Compound & Symmetry & Case & experimental value & Method & Remark & Result \\
\hline
gold copper manganese antimonide AuCuMn2Sb2 & Cm & - & - & MACE-MPA-0 (machine-learned potential) & - & bulk modulus K 63 GPa \\
MnGeO3 & R3c & (0001) plane strained biaxially by -3.6% & unstrained MnGeO3 (orthopyroxene (enstatite type), Pbca): ordered moment 4.37 μB (for Mn, 1.1 K, first Mn sublattice, neutron diffraction) & PBE & - & maximum local spin moment 4.243 μB; E_strain 36.07 meV per atom; mean in-plane stress σ∥ (positive = tensile) -15.70 GPa \\
lutetium gallium oxide LuGaO3 & C2/m & - & - & PBE & - & conduction-band effective mass 0.34 m_0 \\
hafnium vanadium carbide Hf2VC3 & C2/m & - & - & PBE & - & a-axis length 13.85 Å; b 3.183 Å; lattice parameter c 6.363 Å; crystal density 10.80 g/cm3; mean nearest-neighbour (NN) spacing 2.192 Å; β (conventional cell) 103.3 deg \\
In2NAs & P-4m2 & - & - & PET-MAD-S 1.6 (machine-learned potential) & - & bulk modulus K 86 GPa \\
Ru-Al-Cu compound RuAl5Cu & P-6m2 & - & - & r2SCAN & - & electronic density of states near the Fermi level (within about 0.4 eV) 0.406 states/eV per atom \\
zirconium oxide ZrO2 & Pca21 & (001)-plane biaxial strain: +2%, cell clamped out of plane & - & PBEsol & doubtful & conduction-band effective mass 2.04 m_0 \\
scandium niobium oxide ScNbO4 & Cmmm & - & - & PBE & - & lowest ω_opt(Γ) (< 0 if imaginary) -159.2 cm-1 \\
scandium palladium germanide Sc4PdGe8 & Pmm2 & P = 5 GPa & - & PET-OMat-S (machine-learned potential) & - & V/N 18 Å3/atom \\
zinc-blende GaAs & F-43m & - & volume 22.59 Å³/atom (diffraction) & RPBE+D3 & - & V/N 23 Å3/atom \\
3C-SiC & - & (001) plane strained biaxially by -1% & unstrained SiC (F-43m): volume 10.35 Å³/atom (diffraction) & PBE & - & V/N 10 Å3/atom \\
HfSiC2 & R3m & - & - & PET-OMAD-S (machine-learned potential) & - & elastic tensor component C44 21.80 GPa; Poisson's ratio (Voigt–Reuss–Hill average) 0.351; aggregate compressional wave velocity VP 5.697 km s⁻¹; isotropic aggregate VS 2.726 km s⁻¹; elastic-constant Debye temperature TD 387.9 K \\
ilmenite SnMgO3 & - & - & - & PET-OMat-S (machine-learned potential) & - & Hill-averaged shear modulus GH 73.08 GPa; VRH Young's modulus 186.5 GPa; elastic tensor component C11 270.1 GPa; elastic tensor component C12 112.6 GPa; elastic tensor component C13 73.69 GPa; elastic tensor component C33 210.2 GPa \\
SnSi5C6 & Cm & - & - & WC & - & calculated VBM–CBM gap 0.8 eV \\
CaVAsBr & Pmm2 & - & - & PET-OMat-S (machine-learned potential) & - & V/N 26 Å3/atom \\
PbSi3C3Sn & P3m1 & (0001) plane strained biaxially by -1.6% & - & r2SCAN & doubtful: the k-mesh, or the interpolation on it, may be too coarse & electronic density of states near the Fermi level (within about 0.2 eV) 0.164 states/eV per atom \\
PbSiGe2 & P-4m2 & +4.5% shear strain between [100] and [001] & - & PET-MAD-S 1.6 (machine-learned potential) & - & E_strain 6.176 meV per atom; shear stress 1.655 GPa \\
Gd-Ni-Al compound GdNi2Al3 & P6/mmm & - & - & PBE+U & - & enthalpy of formation -0.6 eV per atom \\
Hf5Al2C3 & R-3m & +1.5% biaxial strain in the (0001) plane, other dimensions held & - & PET-OMAD-S (machine-learned potential) & - & E_strain 7.620 meV per atom; mean in-plane stress σ∥ (positive = tensile) 5.107 GPa \\
NbHfLaKO6 & F-43m & P = 2.5 GPa & - & PBEsol & - & V/N 13 Å3/atom \\
scandium bismuth iron oxide ScBi2FeO6 & R3 & +1.2% [0001] uniaxial strain & - & PBEsol & - & average Poisson strain -0.207 % \\
lanthanum lead tin oxide La2PbSnO6 & R-3 & - & - & PBEsol & - & elastic tensor component C13 43.34 GPa; elastic tensor component C33 116.2 GPa; elastic tensor component C44 33.99 GPa; Poisson's ratio (Voigt–Reuss–Hill average) 0.308; aggregate compressional wave velocity VP 4.504 km s⁻¹; isotropic aggregate VS 2.373 km s⁻¹ \\
Li2O & Fm-3m & +2.4% biaxial strain in the (001) plane & - & GW (G₀W₀@PBE) & - & calculated Eg (direct) 7.206 eV \\
copper nickel indium antimonide Cu3Ni3In2Sb2 & Pmm2 & in the unit cell of Pd3Ni3In2Sb2 & - & PBE & - & electronic density of states near the Fermi level (within about 0.2 eV) 0.389 states/eV per atom \\